DFT results

Q: What does r2SCAN+rVV10 give for a (0001)-oriented surface of CdI2-type GeS$_2$?
A: The surface energy is 0.15 J/m2.

Q: What does r2SCAN+rVV10 give for Ca2Sb in I4/mmm?
A: The magnetic moment is 0.00 μB/atom.

Task: estimate the r2SCAN result for orthorhombic Y$_6$Ag$_5$Tl in Cmmm.
Answer: adsorption energy of H2O by r2SCAN -1.07 eV, adsorption energy of NH3 by r2SCAN -1.09 eV and adsorption energy of H2O less that of NH3 by r2SCAN 0.021 eV

Q: What does PBEsol give for antiperovskite Sc$_3$SnC?
A: The shear modulus is 88 GPa and the Young's modulus is 208 GPa.

Q: What does r2SCAN give for a neutral vacant N site in SmTaN2 in Pnma, no. 62 (remark: 4f moments left out)?
A: The change of the net moment by a vacancy is 0.00 μB.

Task: estimate the HSE06 result for monoclinic Ba$_2$Zn$_2$ClF$_7$ in P2$_1$/m.
Answer: theoretical band gap 6.20 eV

Q: What does r2SCAN give for hexagonal Rh$_6$Sn$_5$B$_2$ in P$\bar{6}$2m?
A: The density is 9.69 g/cm³, the energy above competing phases is -13 meV/atom, the cohesive energy is 5.15 eV/atom and the states at Fermi level is 0.25 per eV per atom.

Q: What does r2SCAN give for trigonal La$_2$H$_4$Se in P$\bar{3}$m1?
A: The formation energy is -1.05 eV/atom.

Task: estimate the r2SCAN+rVV10 result for tetragonal BiSnO$_2$Cl in I4mm.
Answer: volume 18.6 Å³/atom

Task: estimate the r2SCAN+rVV10 result for a (100)-oriented surface of orthorhombic Sr$_2$Ga$_2$O$_5$ in Pbca.
Answer: surface energy 1.18 J/m2

Task: estimate the r2SCAN result for a dilute solid solution of osmium in MAX-phase Zr$_2$GaC.
Answer: heat of solution of Os on Ga's site 1.10 eV, heat of solution of Os on Ga's site at saturation 1.75 eV and change of volume by one atom of Os on Ga's site -3.9 Å³

Task: estimate the r2SCAN+rVV10 result for ThAsTe in P4/nmm.
Answer: volume 27.3 Å³/atom

Task: estimate the the study of a defect (r2SCAN+rVV10, against HSE06's band edges) result for yttrium at the germanium position (YGe) in orthorhombic Ge$_4$Se$_9$ in Pca2$_1$.
Answer: defect's formation energy in mid-gap, under the growth that favours it 1.47 eV

Task: estimate the r2SCAN result for rhombohedral Sr$_7$Nb$_6$O$_{21}$ in R$\bar{3}$.
Answer: bulk modulus 144 GPa

Q: What does r2SCAN give for a (102)-oriented surface of chalcopyrite ZnSiAs$_2$?
A: The surface energy is 0.81 J/m2.

Task: estimate the r2SCAN result for a (1$\bar{1}$2)-oriented surface of triclinic BaSrLaBiO$_6$ in P$\bar{1}$.
Answer: ionization potential 4.85 eV

Task: estimate the r2SCAN result for orthorhombic MnRh$_6$Zn$_5$ in Cmmm.
Answer: theoretical band gap 0.00 eV

Task: estimate the an estimate of Ce³⁺'s light (r2SCAN+U ΔSCF and a learned potential's force constants) result for HeLu2Hf2O7 in Fd-3m.
Answer: estimated Stokes shift of Ce³⁺ 0.19 eV and estimated width of each of Ce³⁺'s two emission bands at 300 K 170 meV

As measured, BaMoO3 (Pm-3m) has a formation enthalpy of -1227 kJ/mol (give or take 0.031, at 298 K, by bomb calorimetry and emf).
Task: estimate the PBEsol result for cubic perovskite BaMoO$_3$ in Pm$\bar{3}$m.
Answer: formation energy -2.52 eV/atom

Task: estimate the r2SCANh result for LuGa11Al4P16 in I-42m.
Answer: magnetic moment 0.00 μB/atom

Q: What does r2SCAN give for the (010) surface of Hg6Si2O7 in C2/m?
A: The surface energy is 0.41 J/m2.

Task: estimate the r2SCAN result for rhombohedral TaBe$_3$ in R$\bar{3}$m.
Answer: mean energy of a set of vacancies 2.01 eV

Task: estimate the HSE06+D3 result for monoclinic Tl$_2$TeO$_2$F$_4$ in C2/m.
Answer: theoretical band gap 4.70 eV

Task: estimate the r2SCAN+rVV10 result for the (01-12) surface of MoF3 in R-3c.
Answer: surface energy 1.06 J/m2

Q: What does r2SCAN give for orthorhombic Ca$_3$Cd$_3$Ga$_8$ in Immm?
A: The magnetic moment is 0.00 μB/atom.

Task: estimate the a learned potential, on slabs that it relaxed and DFT didn't result for orthorhombic TiMoN$_2$ in Pnma.
Answer: mean surface energy of the equilibrium shape, from slabs that a learned potential relaxed and DFT didn't 2.365 J/m², share of the equilibrium shape on its main form of face, from slabs that a learned potential relaxed and DFT didn't 29 %, flatness of the equilibrium shape, from slabs that a learned potential relaxed and DFT didn't 1.09, elongation of the equilibrium shape, from slabs that a learned potential relaxed and DFT didn't 1.03 and sphericity of the equilibrium shape, from slabs that a learned potential relaxed and DFT didn't 0.96

Q: What does r2SCAN+rVV10 give for Sn2As2Te5 in P-3m1?
A: The elongation of the equilibrium shape is 1, the flatness of the equilibrium shape is 1.95, the share of the equilibrium shape on its main form of face is 47 %, the mean surface energy of the equilibrium shape is 0.268 J/m², the formation energy of a 5 nm particle is -0.032 eV per atom and the sphericity of the equilibrium shape is 0.84.

Task: estimate the r2SCAN result for orthorhombic NiCuSb$_2$ in Pmma.
Answer: theoretical band gap 0.00 eV

Q: What does an independent-particle absorption spectrum (r2SCAN, shifted to HSE06's gap) give for Ca2PN3 in Cmce (gap: HSE06, wavelength: 589, thickness: 500)?
A: The theoretical height of the onset of absorption above the band gap is 0.23 eV, the refractive index at 589 nm is 2.19 and the birefringence at 589 nm is 0.085.

Task: estimate the r2SCAN+U result for orthorhombic Y$_2$MoO$_6$ in P2$_1$2$_1$2$_1$.
Answer: magnetic moment 0.00 μB/atom

Q: What does r2SCAN+rVV10 give for a (110)-oriented surface of tetragonal LaNi$_2$In$_2$ in I4/mmm (non-spin-polarized)?
A: The surface energy is 1.30 J/m2.

Experimentally, La3OsO7 (Cmcm) has an ordered moment of 1.7 μB (for Os, at 5 K, by neutron diffraction, on a powder).
Q: What does r2SCAN give for orthorhombic La$_3$OsO$_7$ in Cmcm?
A: The largest atomic moment is 1.31 μB, the magnetisation is 0.00 T and the lead of parallel spins over the best other order is -61 meV per magnetic atom.